LiRhAl₂ (space group Fm3̄m, cubic) by PBE → volume 14 Å³/atom; vs measured: volume 13.35 Å³/atom (diffraction)
ScAlO3 perovskite (space group Pnma) by rigid-ion Morse (force field) → volume 9 Å³/atom; vs measured: volume 9.30 Å³/atom (diffraction)
Hf₂P₃I₃ (space group Pm, monoclinic), -2% (001) biaxial strain by PBE+D3(BJ) → volume 28 Å³/atom
Co₂Pt₅NiSi₈ (space group Cm, monoclinic), +2% uniaxial strain parallel to [100] by MACE-MPA-0 (machine-learned potential) → volume 14 Å³/atom
W₃TaS₄Se₄ (space group P3m1, trigonal) by PBE+D3(BJ) → volume 19 Å³/atom
SiO₂ (space group C222₁, orthorhombic) by PET-OMAD-S (machine-learned potential) → volume 15 Å³/atom; vs measured: volume 15.08 Å³/atom (diffraction)
Hf2Ti2CN3 (space group Cm), +1.6% biaxial strain in the (001) plane by PET-MAD-S 1.6 (machine-learned potential) → volume 11 Å³/atom
SiGe₅N₈ (space group Pm, monoclinic), -0.5% uniaxial strain parallel to [010] by PBEsol → volume 12 Å³/atom
InGaP₂ (space group Cm, monoclinic), -0.75% uniaxial strain parallel to [100] by PET-OMat-S (machine-learned potential) → volume 24 Å³/atom
SnSi₂C₃ (space group I4̄m2, tetragonal) by PET-OMat-S (machine-learned potential) → volume 12 Å³/atom
MgC₆ (space group P6/mmm, hexagonal) by PBE → volume 18 Å³/atom
MoAl2 (space group P4/mmm), -1.5% biaxial strain in the (001) plane by PET-OMat-S (machine-learned potential) → volume 19 Å³/atom